Calculated properties

Zr2Hf3N5 (space group Immm, #71), neutral point defect V_N (site 3 of 3), 30-atom simulation cell, with respect to the elemental phases by PBEsol → energy of formation 3.39 eV
Ge7Si3 (space group Cm, #8), point defect Ga_Si (site 2 of 3), sublattice concentration 1/9 by PBEsol → a 6.890 Å, lattice parameter b 3.982 Å, c 16.28 Å, average nearest-neighbor distance at the 4-coordinate dopant site 2.444 Å, relative change in mean atomic volume 0.428 %
pyrite-type rhodium diselenide, point defect Sb_Se, x_Sb = 6.25% by PBE → a 6.118 Å, average nearest-neighbor distance at the 4-coordinate dopant site 2.606 Å, relative change in mean atomic volume 1.046 %
orthorhombic lead difluoride, (001)-oriented surface, 11.5-Å-thick slab by r²SCAN → electron affinity 1.71 eV
TiZrN (space group Pmn21, #31), neutral point defect V_N, 24-atom simulation cell by LDA → average DOS within approximately ±0.4 eV of the Fermi level 0.671 states/eV per atom
3C-gallium(III) phosphide, (110)-oriented surface, 11.7-Å-thick slab by PBEsol+D3(BJ) → ionization potential 5.32 eV; vs experiment: ionisation energy = 6.01 eV ((110) face)
rutile chromium(IV) oxide (space group P42/mnm, #136), (001)-oriented surface, 7.2-Å-thick slab by LDA (remark: doubtful: the average over energy may be far from the value at the Fermi level itself, and can even change the other way) → degree of spin polarisation around E_F 40.41 %
Sn2Si6C7Ge (space group P3m1, #156), point defect P_C (site 5 of 7), x_P = 4.76% by PBEsol → a 3.295 Å, c 22.16 Å, average nearest-neighbor distance at the 4-coordinate dopant site 2.232 Å, relative change in mean atomic volume 2.418 %
Al2TaTi (space group C2/m, #12), neutral point defect V_Al (next to 4 Al, 5 Ta and 3 Ti), 36-atom simulation cell, with respect to the elemental phases by LDA → energy of formation 2.95 eV
NbZr3C4 (space group R-3m, #166) by PBEsol → a 3.259 Å, c 31.99 Å
tin(II) sulfide (space group Pnma, #62), (110)-oriented surface, 9.4-Å-thick slab by PBE → calculated direct band gap 0.720 eV; vs experiment: bulk SnS (orthorhombic, Pnma): smallest direct gap = 1.3 eV (approximate)
vacancy-ordered double perovskite Cs2SnCl6 (space group Fm-3m), (111) surface, 12.4 Å film by PET-OMAD-S+D3(BJ) (machine-learned potential) → surface energy γ 0.20 J m⁻²
PdPtSi2 (space group P21/m, #11) by PBE → V/N 15.2 Å³/atom
Cu2As (space group P4/nmm), (100) surface, 9.6 Å film by PBE → calculated band gap 0.00 eV
WZrN2 (space group P-6m2, #187), point defect B_N (next to 3 W and 2 Zr), sublattice concentration 1/16 by PBEsol (remark: doubtful) → substitution energy 0.92 eV
zinc-blende MgSe (space group F-43m) by PET-MAD-S 1.6 (machine-learned potential) → V/N 26.4 Å³/atom